1. Mg3P2O8 in Cmce: GGA-PBEsol mean atomic volume 10 Å3/atom; vs measured: Mg3P2O8 (P21/c): volume = 12.24 Å³/atom (296 K, diffraction)
2. Ga3Al3Sb2PAs3 in Cm, -1.5% uniaxial strain along [100]: PBEsol0 computed smallest direct gap 2.409 eV